Simulation summary

Ni31Si12 in P321
functional: PBE0
mean atomic volume: 11 Å^3/atom
experimental value: volume 11.01 Å³/atom (diffraction)

CdI2-type vanadium(II) chloride in P-3m1
functional: revPBE
remark: it relaxed far from the starting structure
mean atomic volume: 30 Å^3/atom

delta-erbium(III) sulfide in P21/m
functional: r2SCAN meta-GGA
mean atomic volume: 23 Å^3/atom
experimental value: volume 22.95 Å³/atom (diffraction)

delafossite cuprous ferrite in R-3m
functional: BLYP
mean atomic volume: 12 Å^3/atom
experimental value: volume 11.41 Å³/atom (diffraction)

α-manganese molybdate
functional: r2SCAN meta-GGA
mean atomic volume: 14 Å^3/atom
experimental value: volume 14.23 Å³/atom (diffraction)

β-magnesium molybdate in C2/m
functional: HSE06+D3
remark: D3 may have made this false
mean atomic volume: 13 Å^3/atom
experimental value: volume 13.23 Å³/atom (293 K, diffraction)

ThSi2-type barium digermanide
functional: PBE+D3
mean atomic volume: 28 Å^3/atom
experimental value: volume 27.93 Å³/atom (diffraction)

indium monotelluride (InTe) in Fm-3m
functional: RPBE
mean atomic volume: 32 Å^3/atom
experimental value: volume 29.22 Å³/atom (diffraction)

α-Sm in R-3m
functional: optB88-vdW
mean atomic volume: 33 Å^3/atom
experimental value: volume 33.12 Å³/atom (diffraction)

cadmium telluromolybdate (CdMoTeO6) in P-421m
functional: r2SCAN+D4
mean atomic volume: 14 Å^3/atom
experimental value: volume 14.05 Å³/atom (diffraction)

B2 ScIr in Pm-3m
functional: r2SCAN+D4
mean atomic volume: 16 Å^3/atom
experimental value: volume 16.48 Å³/atom (diffraction)

orthorhombic CsPbBr3 in Pnma
functional: MS2
mean atomic volume: 40 Å^3/atom
experimental value: volume 39.66 Å³/atom (293 K, diffraction)